At the DFT-r2SCAN level, the (100) surface of Ta₃In (Pm3̄n) shows an E_vac − EF of 4.06 eV. At the r2SCAN, against HSE06's band edges level, Hᵢ in cubic Sc₂O₃ shows a donor transition level below the conduction band minimum of 2.07 eV, a distance of the deepest charge transition level from the closer band edge of 2.07 eV, an acceptor energy level EA measured from the top of the valence band of 3.63 eV and a H⁺ interstitial formation energy at the valence band edge of -1.85 eV. According to DFT-r2SCAN, the (11-1) surface of SnGeO4 (P21/c) has a γ_surf of 1.13 J m⁻². At the DFT-r2SCAN level, Ni₃Zn (P6₃/mmc) shows a volumetric mass density of 9.08 g/cm³, a decomposition energy ΔEd (compound minus competing phases) of 29 meV/atom, a cohesive energy Ec of 3.96 eV/atom and a density of states at the Fermi level of 0.79 per eV per atom. According to r2SCAN+rVV10, In₄Se₅S (C2/m) has a volumetric mass density of 5.86 g/cm³, a decomposition energy ΔEd (compound minus competing phases) of 65 meV/atom, a cohesive energy Ec of 3.34 eV/atom and a density of states at the Fermi level of 0.01 per eV per atom. At the DFT-r2SCAN level, CuInW2O8 (C2/c) shows a formation energy of -2.00 eV/atom. At the r2SCAN+rVV10 level, icosahedral boron arsenide (B₆As) shows a zero-frequency permittivity ε(0) used in polaron modelling of 7.8 and a mean LO-phonon energy ELO of 47 meV. At the RPBE level, the (001) surface of Ir₄ZnB₃ (Pmmm) shows a RPBE ΔE_ads(*H) of -0.08 eV. According to DFT-r2SCAN, Gd₂Ni₂In (Cmmm) has a formation energy of -0.48 eV/atom. According to r2SCAN+rVV10, the (0001) surface of InGeTe3 (R-3) has an IE (semilocal DFT) of 5.48 eV and an electron affinity (semilocal DFT) of 4.61 eV. At the DFT-r2SCAN level, Sr₃In₂O₆ (Pmc2₁) shows a V/N of 14.9 Å3/atom. According to r2SCAN+D4, Ta₃Te₄Se₂ (C2/m) has a bulk elastic modulus of 33 GPa. At the DFT-r2SCAN level, the (001) surface of ThGeSe (I4/mmm) shows an E_vac − EF of 4.42 eV. At the DFT-r2SCAN level, the (101) surface of La₂MgRu₂ (C2/c) shows a γ_surf of 0.91 J m⁻². At the DFT-r2SCAN level, the (10-2) surface of Bi3AsSe3 (P21/m) shows a γ_surf of 0.16 J m⁻². According to band alignment (HSE06, as a correction to r2SCAN+rVV10), the (11-1) surface of Zn2Si2As3P (C2) (remark: about 0.3 eV more on a face of like energy) has a CBM energy above the H⁺/H₂ level at pH 7 (HSE06) of 0.29 eV. According to r2SCAN0, BaRhHf7O16 (P1) (remark: the magnetic order is undecided) has a max. atomic moment of 0.67 μ_B and a net magnetization of 0.04 T. According to DFT-r2SCAN, HoPdAl (P6̄2m) has a V/N of 19.5 Å3/atom. At the r2SCAN+U level, V₂O₃ (Ibca) shows a V/N of 10.4 Å3/atom. Experiment gives V2O3 (R-3c) a volume of 9.86 Å³/atom (diffraction). According to DFT-r2SCAN, the (11̄0) surface of La₈BiSc₇O₂₄ (P1̄) has a γ_surf of 1.08 J m⁻². According to DFT-r2SCAN, the (111) surface of Co21Ge2B6 (Fm-3m) has an adsorption energy of H₂O calculated with the r²SCAN functional of -0.71 eV. At the DFT-r2SCAN level, Ca₃Sn₂O₇ (Cmc2₁) shows a separation between the STH level and the top of the valence band of 1.86 eV, a hole self-trapping energy of 0.79 eV and an O-site self-trapped hole (STH) level above the valence band edge of 1.86 eV. According to r2SCAN+rVV10, a neutral Ga vacancy in Ga4SnSb2Te (I-42m) has a total magnetic moment change ΔM upon vacancy formation of 0.00 μ_B. According to a calculation of effective masses (r2SCAN on HSE06's structure, without spin-orbit coupling), GeSiS4 (I222) has an energy of the lowest opposite-spin conduction state above the conduction band minimum of 0.00 eV, a splitting between the lowest and next conduction bands at the conduction band minimum of 1.18 eV, a minimum VB1–VB2 splitting over states near the VBM of 0.73 eV, an effective hole mass mh* along the direction of smallest mass of 1.26 m_e, a splitting between the spin-up and spin-down valence band maxima of 0.00 eV and an energy separation between the highest and second-highest valence bands at the VBM k-point of 1.02 eV. At the DFT-r2SCAN level, Fe3Co3Ge2 (Pmmm) shows a G of 96 GPa and a Young's modulus of 248 GPa. At the DFT-r2SCAN level, Ba5Bi3 (P63/mcm) shows a V/N of 45.2 Å3/atom. According to RPBE, the (010) surface of Ti₅TaC₅ (C2/m) has a RPBE ΔE_ads(*H) of -0.87 eV, a RPBE ΔE_ads(*N) of -2.82 eV and a ΔE_H* − ΔE_N* (RPBE) of 1.954 eV. According to a calculation of the electrons' pair interaction (RPA screening on LDA's bands, with Morel-Anderson retardation), V₅Al₂C₃ (R3̄m) has a μ* (ħω_ph = 25 meV) of 0.11. At the DFT-HSE06 level, Rb2TeCl4 (I4/mmm) shows a computed energy band gap of 3.06 eV. According to HSEsol, CdSiN2 (Pna21) has a formation energy of -0.72 eV/atom. At the DFT-r2SCAN level, the (102) surface of Be₂GeSiN₄ (I4̄) (remark: may be polar) shows a γ_surf of 2.66 J m⁻². At the DFT-r2SCAN level, Bi₂O₂(SO₄) (P2₁/c) shows a net magnetization of 0.00 μB per atom.